Calculated properties

compound	symmetry	system	experiment	functional	calculated minimum direct band gap [eV]
Ag2TaNbO6	R3	-2% biaxial strain in the (0001) plane	-	HSE06@PBE	3.794
PdSe2O5	C2/c	-1% biaxial strain in the (010) plane	-	HSE06@PBE	2.494
3R-MoSSe	R3m, No. 160	+2% uniaxial strain along [11-20], other dimensions held	-	HSE06@PBE	2.030
Sb2Se2Te	-	free-standing 2D crystal, +0.75% uniaxial strain in its plane, at right angles to a shortest lattice vector	-	r2SCAN+D4	1.210
chalcopyrite copper aluminum selenide	-	-	band gap = 2.7 eV	r²SCAN	1.519
Hf3GeO8	Cmmm, No. 65	-	-	HSE06@PBE	2.861
ZnCdGa4O8	F-43m	-	-	PBE+D3(BJ)	2.134
SnO (tin(II) oxide)	Cmc21, No. 36	-	SnO (P4/nmm): smallest direct gap = 2.5 eV	rev-vdW-DF2	1.669
SnSiO4	Cmmm	+1% uniaxial strain along [100], other dimensions held	-	HSE06@PBE	3.516
MgZn3O4	P3m1	-	MgZn3O4 (alloy, P63mc): band gap = 3.83 eV (film, optical absorption)	HSE06@PBE	3.088
SiO2 (silicon(IV) oxide)	Ibam, No. 72	at 8 GPa	SiO2 (P42/mnm) at ambient pressure: optical gap = 8.75 eV (single crystal, 290 K, optical absorption threshold)	optB88-vdW	5.446
perovskite SrBiO3	-	+4.5% biaxial strain in the (001) plane	-	HSE06@PBE	1.609